We ran r2SCAN on a (100)-oriented film of NiScSn (~10 Å thick) and found that its work function is 4.43 eV.
We ran PBEsol+DMFT on Mo substituting for Cr in Cr2InS4 (I41/amd) (1 in 8) and found that its largest lasting moment of a d shell in the paramagnet is 3.307 μB and its largest instantaneous moment of a d shell is 3.520 μB.
We ran rVV10 on a sheet of CoFCl (P21/m) (1 layer) and found that its ionization energy is 6.37 eV.
We ran r2SCAN on the (001) face of BaGe₃Sr (Cmcm) (6.3-Å-thick slab) and found that its work function is 3.16 eV.
We ran LDA on B₂InO₆Sr (R3̄) and found that its density of states within about 0.4 eV of the Fermi level is 0.471 states/eV per atom.
When Fe3Ge (P63/mmc) is measured, the volume is 12.21 Å³/atom (diffraction). We ran r2SCAN on Fe3Ge (Fm-3m) and found that its volume is 11.9 Å³/atom.
We ran AM05 on the (100) surface of CdHg2Zn2Te5 (C2) (20.0 Å film) (remark: doubtful: it includes the strain energy of another functional's geometry) and found that its surface energy is 0.46 J/m2.
We ran rev-vdW-DF2 on a (100)-oriented film of Au₅Ni (thickness ≈ 13 Å, indexed as {100} in the underlying tetragonal cell, Ag substituted for the outermost Au) and found that its density of states within about 0.2 eV of the Fermi level is 0.494 states/eV per atom.
We ran HSEsol on the (100) face of ordered Sb₂Se₁.₅Te₁.₅ (Immm) (8.5-Å-thick slab) (remark: doubtful) and found that its work function is 4.75 eV.
We ran PBEsol on Fe₇Pt₆ (R3̄m) (remark: without LO-TO splitting) and found that its top optical phonon is 361 cm-1.
When Al₄CoRhRu₂ (R3m) is calculated with SevenNet-0 (machine-learned potential), the volume is 13.2 Å³/atom.
We ran PBEsol+DMFT on the (001) face of CrN₅Nb₄ (I4/m) (8.6-Å-thick slab) and found that its largest lasting moment of a d shell in the paramagnet is 3.779 μB and its largest instantaneous moment of a d shell is 3.907 μB.
When MoZn3 (Pm-3m) is calculated with r2SCAN, the density of states within about 0.4 eV of the Fermi level is 0.231 states/eV per atom.
When a Mg atom occupying a Zn lattice site (Mg_Zn) in Ba₂Si₃Zn (Fmmm) (site fraction 1/4) is calculated with PBEsol, the density of states within about 0.4 eV of the Fermi level is 0.449 states/eV per atom.
When the (11-20) surface of Ba2ZnAl (R3m) (4.5 Å film) is calculated with BEEF-vdW, the work function is 2.67 eV.
When the (001) face of Br₂Cr (P4₂/mnm) (9.4-Å-thick slab) is calculated with PBEsol+DMFT, the calculated band gap is 1.14 eV.